formula & symmetry & system & theory & result & experiment \\
\hline
cubic V$_{3}$Cr$_{3}$C & Fd$\bar{3}$m & - & r²SCAN, quasi-harmonic to first order & mean linear thermal expansion coefficient at room temperature from r2SCAN 5.7 ppm/°C; linear thermal expansivity α averaged from 300 K to 1000 K using the r2SCAN meta-GGA 6.6 ppm/°C; r2SCAN Grüneisen parameter γ at room temperature 1.42; thermal pressure coefficient αK_T at room temperature calculated with r²SCAN 4.34 MPa/K & - \\
rhombohedral ordered InGe$_{0.5}$Si$_{0.5}$Se & R3m & - & HSE06+D3 & calculated minimum direct band gap 1.23 eV; ρ 5.26 g/cm3 & - \\
β-bismuth orthotantalate & - & - & an optimally tuned hybrid with spin-orbit coupling & calculated bandgap energy 4.04 eV & band gap 2.77 eV (powder, UV-visible diffuse reflectance) \\
triclinic Fe$_{5}$Ti$_{2}$WO$_{12}$ & P1 & - & r²SCAN+U & cell volume per atom 10.8 Å3/atom & - \\
tetragonal ordered PtSe$_{0.25}$S$_{0.75}$ & P$\bar{4}$2m & - & r2SCAN & calculated minimum direct band gap 0.65 eV & - \\
trigonal Nb$_{5}$C$_{4}$N & P$\bar{3}$m1 & - & r2SCAN & ρ 7.86 g/cm3; energy relative to the most stable decomposition products 22 meV atom⁻¹; cohesive energy (E$_{coh}$) 7.50 eV/atom; DOS at E$_{F}$ 0.28 per eV per atom & - \\
cubic ordered Hg$_{0.5}$Zn$_{0.5}$Ga$_{2}$O$_{4}$ & F$\bar{4}$3m & temperature: 300, bands: hse06, carriers: electrons, doping: 19 & AMSET (r²SCAN's bands fitted to HSE06's, with spin-orbit coupling) & Seebeck coefficient calculated with AMSET at room temperature and an electron concentration of 10¹⁹ cm⁻³ -110 uV/K; (S²σ)_max (n-type, T = 300 K, AMSET) 3.6 μW/(cm K²); AMSET-calculated best-axis power factor (PF) at room temperature, maximized over electron concentration 3.6 μW/(cm K²); AMSET n-type PF_best/PF_worst at room temperature and the optimal doping for the best axis 1.0; maximum n-type thermoelectric figure of merit at room temperature for an assumed κ$_{L}$ 0.10 & - \\
ZnBeS2 & P-4m2 & - & HSE06 & cell volume per atom 17.0 Å3/atom & - \\
rhombohedral Ag$_{6}$Zn$_{3}$Si$_{5}$Te$_{12}$ & R3 & - & r²SCAN with the gap of HSE06, with independent particles & max. principal RI (λ = 1550 nm) 3.23 & - \\
orthorhombic CoFe$_{2}$S$_{3}$ & Pmmn & - & r2SCAN & E$_{form}$ -0.50 eV/atom & - \\
orthorhombic Ba$_{2}$PbTi$_{4}$SnO$_{12}$ & Pmm2 & - & r2SCAN & cell volume per atom 12.9 Å3/atom & - \\
orthorhombic lead zirconium oxide & Pbam & - & HSE06 & calculated bandgap energy 3.86 eV & - \\